First-principles data

compound  space group  case  functional  remark  result  measured
SrMg3PbN4  P1  P1 order with 46% unlike pairs  r²SCAN  -  volume per atom 15 Å^3/atom  -
intermetallic InScBi  P4/nmm  at the lattice parameters of MgScBi  HSE  -  calculated band-gap energy 0.0 eV  -
cubic diamond (carbon)  -  -  GFN1-xTB (tight binding)  -  volume per atom 6 Å^3/atom  volume = 5.67 Å³/atom (303 K, diffraction)
MgHg2STe2  Cm  at 2 GPa  HLE16  -  calculated band-gap energy 1.0 eV  -
V₂HfSSe₅  P3m1  at the lattice parameters of HfZr₂SSe₅  TASK  -  net spin moment 0.2 μ_B/atom  -
LiNaAl₂Se₄ (lithium sodium aluminum selenide)  I4̄2m  -  PET-MAD-S 1.6 (machine-learned potential)  -  Voigt–Reuss–Hill shear modulus 14.03 GPa; Young's modulus (Voigt–Reuss–Hill average) 37.57 GPa; stiffness matrix element C11 54.80 GPa; stiffness matrix element C12 41.53 GPa; stiffness matrix element C13 25.31 GPa; stiffness matrix element C33 57.03 GPa  -
C₃S₈  P1̄  -  LDA  -  calculated smallest direct gap 1.592 eV  -
intermetallic Mn₃Ag₅  P2/m  -  MACE-MPA-0 (machine-learned potential)  -  Debye temperature derived from elastic moduli 237.7 K  -
Tl2NiV3O8  R-3m  -  PBE+U  -  E_form -1.8 eV per atom  -
Al₅InAs₃P₃  P3m1  [112̄0] axis strained uniaxially by -2.25%  r²SCAN  -  average electron effective mass 0.33 m_e  -
spinel nickel germanate  -  [110] axis strained uniaxially by +1.5%  rigid-ion Morse (force field)  -  volume per atom 10 Å^3/atom  -
ordered GaAs₀.₄Sb₀.₆  I4̄m2  -  LDA  doubtful: it includes the strain energy of another functional's geometry  E_form -0.2 eV per atom  -
Sc₃InAlN₅ (scandium indium aluminum nitride)  R3m  -  GGA-PBEsol  -  lowest ω_opt(Γ) (< 0 if imaginary) 102.3 1/cm  -
Zr6InSi  P-6m2  -  PET-OMAD-S (machine-learned potential)  -  stiffness matrix element C44 47.38 GPa; ν (Hill average) 0.365; isotropic aggregate VP 4.654 km s⁻¹; S-wave velocity of the polycrystalline material 2.146 km s⁻¹; Debye temperature derived from elastic moduli 263.2 K  -
Mg₃Ba₂Sb₂O₂  I4/mmm  at the lattice parameters of Ba₂Mn₃Sb₂O₂  GGA-PBEsol  -  mean NN distance 2.482 Å; avg. 1NN shell distance (Mg site) 2.646 Å  -
intermetallic IrRhCoCu  P3m1  spin arrangement: tetrahedral  LDA  -  net spin moment 0.0 μ_B/atom  -